Within non-SCC DFTB (tight binding), alpha-quartz silica is found to have a cell volume per atom of 12 A^3/atom. In experiments on it, the volume is 12.56 Å³/atom (diffraction). Within PET-MAD-S 1.6 (machine-learned potential), Sc$_4$In$_3$N$_7$ (R-3m) (R-3m order with 14% unlike pairs) is found to have a cell volume per atom of 12 A^3/atom. Within PET-OMat-S (machine-learned potential), CaFe2S4 (I41/amd) (at 9 GPa) is found to have a cell volume per atom of 16 A^3/atom. W$_3$Re (Immm) was studied in EAM (force field), where its cell volume per atom equals 15 A^3/atom. zirconium germanate (Pmma) was studied in DFT-PBEsol, where its cell volume per atom equals 12 A^3/atom. Measurements on ZrGeO4 (I41/a) find a volume of 10.41 Å³/atom (diffraction). Within DFT-r2SCAN, L12 TiPd$_3$ is found to have a cell volume per atom of 15 A^3/atom. Experimentally, it has a volume of 13.94 Å³/atom (diffraction). Ti8Al4CN3 (P2/m) (+2% biaxial strain in the (001) plane) was studied in PET-OMAD-S (machine-learned potential), where its cell volume per atom equals 13 A^3/atom. Within RPBE+D4, aluminum arsenide is found to have a cell volume per atom of 22 A^3/atom. As measured, it has a volume of 22.67 Å³/atom (diffraction).